Calculated properties

- rhombohedral Cs2PtCl3I3 in R3m, no. 160: PBE0@PBE computed band gap 2.74 eV
- orthorhombic SnGeSi2O8 in Imm2, no. 44: DFT (PBE) computed band gap 2.66 eV
- Si3C2Ge in C2, (100) surface, 5.1 Å film: PW91 computed band gap 0.00 eV
- B1 strontium sulphide, (110)-oriented surface, film thickness 12.7 Å: HSE06@PBE computed band gap 3.14 eV [experimental value: bulk SrS (face-centred cubic, Fm-3m): band gap 4.3 eV]
- trigonal InGaAsSb in P3m1, no. 156, (11-20)-oriented surface, film thickness 6.4 Å: B3LYP computed band gap 1.61 eV
- sinoite (disilicon dinitride oxide), (010)-oriented surface, film thickness 8.2 Å: r2SCAN+D3(BJ) computed band gap 3.56 eV
- monoclinic ZnPS3 in C2/m, no. 12: HSE06@PBE computed band gap 3.16 eV [experimental value: optical gap 3.3 eV (taking the gap as direct, at room temperature, from a Tauc plot of absorption, on a single crystal)]
- hexagonal SiSn in P63/mmc, no. 194, (0001)-oriented surface, H-terminated 6.9 Å slab: HSE06@PBE computed band gap 1.32 eV
- rhombohedral Al2SeS in R3m, no. 160, atomically thin sheet, 1L nanosheet: MS2 computed band gap 2.41 eV
- SiTe2 in I-42d: DFT (PBEsol) computed band gap 0.71 eV
- β-Ge3N4 in P63/m, (0001) surface, 6.2 Å film: HSE06@PBE computed band gap 2.19 eV
- metacinnabar (mercuric sulfide): RPBE+D3 computed band gap 0.00 eV [experimental value: HgS (F-43m): optical gap 0.54 eV (film, absorption edge from transmission and reflection)]
- monoclinic InAl3AsBi3 in Cm, no. 8: DFT (PBEsol) computed band gap 0.00 eV
- monoclinic NaP2BiSe6 in P21, no. 4: DFT (PBE) computed band gap 1.69 eV
- hexagonal NiFe in P-6m2, no. 187: r2SCAN meta-GGA computed band gap 0.00 eV
- orthorhombic Sc2InN3 in Immm, no. 71, (010)-oriented surface, film thickness 9.2 Å: r2SCAN meta-GGA computed band gap 1.58 eV
- tetragonal GaAl4P5 in I-4, no. 82: HSE06@PBE computed band gap 2.36 eV
- rhombohedral In4Si3GeO14 in R-3m, no. 166: r2SCAN0 computed band gap 4.34 eV
- triclinic PdPtSe4O10 in P-1, no. 2: PW91 computed band gap 0.60 eV
- Ga2Al3Sb4As in R3m: PBEsol+D3(BJ) (remark: doubtful: the gap is so narrow that the bands may be crossed or inverted) computed band gap 0.07 eV
- orthorhombic Si2CGe in Pmn21, no. 31, (100)-oriented surface, film thickness 12.4 Å: DFT (PBE) computed band gap 0.25 eV
- lanthanum dihydride (LaH2), thin (111)-oriented layer, around 10 angstroms thick, outermost hydrogen swapped out for iodine: DFT (PBEsol) computed band gap 0.00 eV
- stishovite (silicon dioxide) in P42/mnm, no. 136, (001)-oriented surface, film thickness 8.1 Å: DFT-LDA computed band gap 2.42 eV [experimental value: bulk SiO2 (P42/mnm): optical gap 8.75 eV (single crystal, 290 K, optical absorption threshold)]
- orthorhombic ZrGe2SiO8 in Cmmm, no. 65, (010)-oriented surface, film thickness 9.6 Å: DFT (PBE) computed band gap 1.93 eV